First-principles data

With r²SCANh, we obtain for BaTiSi$_{3}$O$_{9}$ [P$\bar{6}$c2, hexagonal] (under biaxial strain of +1% in the (10$\bar{1}$0) plane, other dimensions fixed) a calculated smallest valence-to-conduction band gap at the same k-point of 4.573 eV.
With hybrid DFT (HSE06), we obtain for the scandium indium nitride Sc$_{2}$InN$_{3}$ [I4/mmm, tetragonal] a calculated smallest valence-to-conduction band gap at the same k-point of 1.670 eV.
Calculations on the rubidium lithium oxide Rb$_{3}$LiO$_{2}$ [Pn$\bar{3}$m, cubic] with r²SCAN+rVV10 yield a calculated smallest valence-to-conduction band gap at the same k-point of 1.362 eV.
Calculations on a 2D form of molybdenum disulphide with DFT (LDA) yield a calculated smallest valence-to-conduction band gap at the same k-point of 1.808 eV.
With DFT-PBE, we obtain for the indium aluminum nitride InAlN$_{2}$ [R$\bar{3}$m, rhombohedral] a calculated smallest valence-to-conduction band gap at the same k-point of 2.318 eV. In experiments on Al0.5In0.5N (alloy, wurtzite, P63mc), the optical gap is 2.56 eV (film, sputtered on sapphire, degenerate n-type 10^20-10^21 cm-3, Burstein-Moss shifted).
With HSE06@PBE, we obtain for CsAu3O2 [P-3m1] (-1.5% biaxial strain in the (10-10) plane) a calculated smallest valence-to-conduction band gap at the same k-point of 2.864 eV.
Calculations on TaVO5 [P2/m] (+1% biaxial strain in the (001) plane) with GLLB-SC yield a calculated smallest valence-to-conduction band gap at the same k-point of 2.560 eV.
Calculations on the lead cadmium fluoride PbCdF$_{4}$ [P4/mmm, tetragonal] with PBE0 yield a calculated smallest valence-to-conduction band gap at the same k-point of 5.922 eV.
Calculations on GeSiO$_{4}$ [I4$_{1}$md, tetragonal] ((001) in-plane biaxial strain of +1%) with revPBE+D3(BJ) yield a calculated smallest valence-to-conduction band gap at the same k-point of 3.070 eV.
With DFT-PBEsol, we obtain for TiSi$_{2}$C$_{3}$ [P3m1, trigonal] ((0001) in-plane biaxial strain of -0.75%) a calculated smallest valence-to-conduction band gap at the same k-point of 1.118 eV.
Calculations on GeS2 [P42/nmc] with vdW-DF-cx yield a calculated smallest valence-to-conduction band gap at the same k-point of 1.002 eV.
Calculations on ilmenite-type potassium metaantimonate (lattice parameters set to AgSbO$_{3}$ values) with DFT-PBE yield a calculated smallest valence-to-conduction band gap at the same k-point of 3.212 eV.
Calculations on titanium orthosilicate [P6$_{3}$mc, hexagonal] ((0001) in-plane biaxial strain of +1%) with hybrid DFT (HSE06) yield a calculated smallest valence-to-conduction band gap at the same k-point of 5.724 eV.
Calculations on Au3TaS2Te2 [Cmm2] (-0.8% biaxial strain in the (010) plane) with SCAN yield a calculated smallest valence-to-conduction band gap at the same k-point of 1.284 eV.
With PBE+D3(BJ), we obtain for the potassium gold cadmium sulfide K$_{2}$Au$_{4}$CdS$_{4}$ [Ibam, orthorhombic] (under biaxial strain of +1.5% in the (010) plane, other dimensions fixed) a calculated smallest valence-to-conduction band gap at the same k-point of 2.019 eV.
With PBE0, we obtain for Cd2AsCl [R3m] (+2.4% biaxial strain in the (0001) plane) a calculated smallest valence-to-conduction band gap at the same k-point of 0.357 eV.
Calculations on the lead zirconium titanium oxide Pb$_{3}$ZrTi$_{2}$O$_{9}$ [Pmm2, orthorhombic] ((001) in-plane biaxial strain of +2%) with DFT (r2SCAN) yield a calculated smallest valence-to-conduction band gap at the same k-point of 2.640 eV.
With HSE06@PBE, we obtain for PZO [Pnma, orthorhombic] a calculated smallest valence-to-conduction band gap at the same k-point of 3.796 eV.
Calculations on kappa-aluminum oxide (+4.5% shear, axes [001] and [010]) with HSE06@PBE yield a calculated smallest valence-to-conduction band gap at the same k-point of 6.688 eV. In experiments on unstrained Al2O3 (sapphire, R-3c), the band gap is 8.86 eV (perpendicular orientation).
With PBE0@PBE, we obtain for willemite-II Si3N4 [I-43d] a calculated smallest valence-to-conduction band gap at the same k-point of 6.438 eV. In experiments on Si3N4 (γ, spinel, Fd-3m), the band gap is 5.05 eV (direct).
Calculations on the magnesium zinc oxide MgZnO$_{2}$ [P3m1, trigonal] (+1.5% strain applied along the [0001] axis) with PBE0@PBE yield a calculated smallest valence-to-conduction band gap at the same k-point of 4.095 eV. Experiment gives MgZnO2 (alloy, P63mc) a band gap of 4.5 eV (film).
Calculations on the barium zirconium tin oxide Ba$_{2}$ZrSnO$_{6}$ [P4/mmm, tetragonal] ((110) in-plane biaxial strain of -1.2%) with HSE06@PBE yield a calculated smallest valence-to-conduction band gap at the same k-point of 5.638 eV. Experiment gives unstrained BaZr0.5Sn0.5O3 (alloy, Pm-3m) a band gap of 4.2 eV (UV-vis diffuse reflectance at room temperature).
Calculations on HZO [P$\bar{4}$m2, tetragonal] ((001) in-plane biaxial strain of +3.6%) with LAK yield a calculated smallest valence-to-conduction band gap at the same k-point of 4.293 eV.
With GW (G0W0 from PBE), we obtain for α-cesium tin iodide [Pm$\bar{3}$m, cubic] a calculated smallest valence-to-conduction band gap at the same k-point of 0.819 eV.